First-principles data

Q: What does DFT-PBE give for the (11-20) facet of PbSnSeTe (space group R3m) (4.4 Å thick film)?
A: The E_vac − E_VBM is 4.71 eV.

When KCl (Fm-3m) is measured, the ionisation energy is 8.6 eV (slow-electron absorption).
Q: What does DFT (LDA) give for the (001) facet of rock-salt potassium chloride (9.4 Å thick film)?
A: The E_vac − E_VBM is 6.43 eV.

Q: What does DFT-r2SCAN give for the (11-20) facet of GaAlAsSb (space group P3m1) (8.4 Å thick film)?
A: The E_vac − E_VBM is 5.25 eV.

Task: estimate the DFT (LDA) result for a 2D slab of CdI2-type germanium diiodide (1-layer slab).
Answer: E_vac − E_VBM 5.85 eV

Q: What does DFT (LDA) give for a film with its surfaces parallel to the (001) planes of cuprous sulfide (Cu2S) (thickness: approx. 8 Å)?
A: The E_vac − E_VBM is 4.98 eV.

Task: estimate the rev-vdW-DF2 result for a 2D slab of GST124 (GeSb2Te4) (space group R3m) (1-layer slab) (remark: doubtful).
Answer: E_vac − E_VBM 5.32 eV

Q: What does DFT-r2SCAN give for the (11-20) facet of copper indium oxide (CuInO2) (space group P3m1) (5.2 Å thick film)?
A: The E_vac − E_VBM is 4.70 eV.

Q: What does revTPSS give for the (11-20) facet of In2PAs (space group P3m1) (8.4 Å thick film)?
A: The E_vac − E_VBM is 5.25 eV.